We ran Boltzmann equation in r²SCAN on marcasite-type RuP2 (Pnnm) and found that its mean lattice thermal conductivity at 300 K by the Boltzmann equation in r2SCAN is 40.25 W/(m K).
When PtRhMgSc (F-43m) is calculated with r2SCAN, the phonon-limited resistivity at 300 K along the best direction in r2SCAN is 8.07 μΩ cm, the ratio of the highest to the lowest resistivity by direction in r2SCAN is 1, the phonon-limited resistivity at 77 K by Ziman's formula in r2SCAN is 1.26 μΩ cm, the rise of the phonon-limited resistivity with temperature at 300 K in r2SCAN is 0.37 % per K, the Drude lifetime of the electrons at 300 K is 27.2 fs and the plasma energy in r2SCAN is 4.72 eV.
When MnTi (Pm-3m) is calculated with r2SCAN, the calculated band gap is 0.00 eV.
When NbO2Br2 (P-1) (temperature: 300) is calculated with r²SCAN+rVV10, the lattice thermal conductivity in r2SCAN with dispersion forces at 300 K in the best direction is 3.1 W/(m K), the mean lattice thermal conductivity with one isotope of each element at 300 K by the Boltzmann equation in r2SCAN is 2.11 W/(m K), the share of the heat-carrying phonons' scattering that is by four-phonon collisions at 300 K by the Boltzmann equation in r2SCAN is 15 % and the free path beyond which half of the heat is carried at 300 K by the Boltzmann equation in r2SCAN is 3.3 nm.
We ran HSE06+D3 on Sc2MgSe4 (Cmmm) and found that its calculated least direct gap is 0.45 eV and its density is 4.73 g/cm³. When Sc2MgSe4 (Fd-3m) is measured, the optical gap is 2.3 eV (a weak edge, below a stronger one near 2.8 eV, at 295 K, from a Tauc plot of absorption, on a powder).
When N2O4Br2 (P-1) is calculated with r²SCAN+D4, the calculated band gap is 2.12 eV.
We ran r²SCAN+rVV10 on Tl3VS4 (I-43m) and found that its formation energy is -0.72 eV per atom.
When CsNi3AuS2 (R-3m) is calculated with r2SCAN, the formation energy is -0.50 eV per atom.